DFT results

Q: What does r2SCAN meta-GGA give for Si substituting for Ge in Zr2Fe3Ge [P63/mmc] (1 in 6)?
A: The mean density of states in a window of roughly ±0.4 eV centred on E_F is 0.496 states/eV per atom, the degree of spin polarisation around E_F is -3.23 %, the total spin magnetic moment of the cell is 27.49 Bohr magnetons and the largest on-site spin moment is 2.351 Bohr magnetons.

Q: What does PBEsol+D3 give for a free-standing 2D crystal of 4H-plumbous iodide (3L)?
A: The calculated E_g^dir is 2.306 eV.
In the lab, PbI2 (P63mc) shows an optical gap of 2.58 eV (nanostructure, 3 layers, 3 nm, 4 K, exciton photoluminescence peak wavelength).

Q: What does SevenNet-0 (machine-learned potential) give for the copper silver bismuth oxide CuAg₃Bi₂O₈ [P1̄]?
A: The transverse sound velocity v_t of the polycrystalline aggregate is 2.042 km s⁻¹ and the Debye temperature Θ_D from the average sound velocity is 289.3 K.

Q: What does r2SCAN meta-GGA give for the (110) face of cobalt nickel silicide CoNiSi [Pnma] (5.9 Å thick film)?
A: The E_surf is 2.14 J/m^2.

Q: What does evGW@r2SCAN give for a substitutional selenium impurity at the tellurium site (site 2 of 2) in Mg₂Cd₂STe₃ [C2] (1/12 substitution)?
A: The calculated maximum gap around the Fermi energy is 2.666 eV and the calculated occupied-unoccupied gap is 2.666 eV.

Task: estimate the HSE06 hybrid DFT result for a substitutional zirconium impurity at the hafnium site in intermetallic SrHfPt [P4/nmm] (1/8 substitution).
Answer: substitution energy E_sub 0.01 eV

Q: What does rev-vdW-DF2 give for a neutral platinum-on-barium antisite defect in barium calcium platinum boride Ba₂CaPt₇B₂ [C2/m] (supercell size: 36 atoms)?
A: The mean density of states in a window of roughly ±0.4 eV centred on E_F is 0.337 states/eV per atom.

Q: What does HSE06 hybrid DFT give for the (110) face of intermetallic Ti₂Pd₃Ag [P4/mmm] (8.0 Å thick film)?
A: The mean density of states in a window of roughly ±0.2 eV centred on E_F is 0.831 states/eV per atom.

Task: estimate the r2SCAN meta-GGA result for the (0001) face of Cs₃Bi₂Cl₉ (cesium nonachlorodibismuthate) [P321] (9.4 Å thick film).
Answer: E_vac − E_CBM 2.98 eV

Task: estimate the GAM result for the yttrium germanide Y₃Ge₂ [P4/mbm] (remark: doubtful: it includes the strain energy of another functional's geometry).
Answer: ΔH_f -0.53 eV per atom

Q: What does r2SCAN+SOC give for the (0001) face of intermetallic Ir₂Pt [P3̄m1] (20.0 Å thick film)?
A: The E_surf is 2.67 J/m^2.

Q: What does DFT (PBEsol) give for a slab cut parallel to the (100) plane of intermetallic IrSn₄ (thickness ≈ 13 Å, Ga substituted for the outermost Sn)?
A: The work function φ is 4.16 eV.

Q: What does DFT-LDA give for Ru3RhPt2 [P3m1]?
A: The mean density of states in a window of roughly ±0.2 eV centred on E_F is 1.107 states/eV per atom.

Q: What does r2SCAN+D3(BJ)-ATM+SOC give for Ir (iridium) [I4/mmm]?
A: The mean density of states in a window of roughly ±0.4 eV centred on E_F is 0.908 states/eV per atom.

Task: estimate the HSE06 hybrid DFT result for a substitutional manganese impurity at the tantalum site in tantalum molybdenum nitride TaMoN [P4/nmm] (1/8 substitution).
Answer: mean density of states in a window of roughly ±0.4 eV centred on E_F 0.204 states/eV per atom, degree of spin polarisation around E_F 8.24 %, total spin magnetic moment of the cell 4.581 Bohr magnetons and largest on-site spin moment 4.216 Bohr magnetons

Task: estimate the r2SCAN meta-GGA result for Zr substituting for Ti (6-fold site) in Ti2Co [Fd-3m] (1 in 16).
Answer: substitution energy E_sub 0.44 eV

Q: What does PET-MAD-S 1.6 (machine-learned potential) give for the magnesium cadmium telluride MgCd₃Te₄ [Cm]?
A: The mean atomic volume is 34.8 A^3/atom.

Q: What does vdW-DF2 give for A15 Mo3Si [Pm-3n]?
A: The mean density of states in a window of roughly ±0.4 eV centred on E_F is 0.497 states/eV per atom.

Q: What does WC give for a substitutional titanium impurity at the zirconium site (5-fold site) in zirconium nitride Zr₄N₃ [P1̄] (1/16 substitution)?
A: The mean density of states in a window of roughly ±0.4 eV centred on E_F is 0.385 states/eV per atom.

Q: What does HSEsol give for a slab cut parallel to the (0001) plane of lanthanum palladium phosphide La₂Pd₆P (slab thickness of about 11 Å, indexed in the ordered cell, Pd atoms nearest the surface replaced with Pt)?
A: The calculated band-gap energy is 0.00 eV.

Q: What does DFT (PBEsol) give for MgZnPb6S8 [P-1]?
A: The D_calc is 7.027 g cm⁻³, the avg. NN distance r_NN is 2.677 Å, the a-axis lattice constant is 6.975 Å, the cell length b is 8.107 Å, the cell length c is 8.145 Å and the mean interatomic distance between magnesium and its 6 nearest neighbouring atoms is 2.673 Å.

Q: What does HISS give for a substitutional barium impurity at the lanthanum site in potassium lanthanum titanium oxide KLaTi₂O₆ [Imm2] (1/4 substitution) (remark: doubtful: the k-mesh, or the interpolation on it, may be too coarse)?
A: The total spin magnetic moment of the cell is 1 Bohr magnetons and the largest on-site spin moment is 0.064 Bohr magnetons.

Q: What does r2SCAN+D3(BJ) give for Hf₂SnSe₅Te [Cm]?
A: The a-axis lattice constant is 14.49 Å, the cell length b is 3.819 Å and the cell length c is 9.152 Å.

Task: estimate the r2SCAN meta-GGA result for a neutral Zr vacancy in Sc2ZrCoCu2Al3 [Amm2] (36-atom cell).
Answer: mean density of states in a window of roughly ±0.4 eV centred on E_F 0.771 states/eV per atom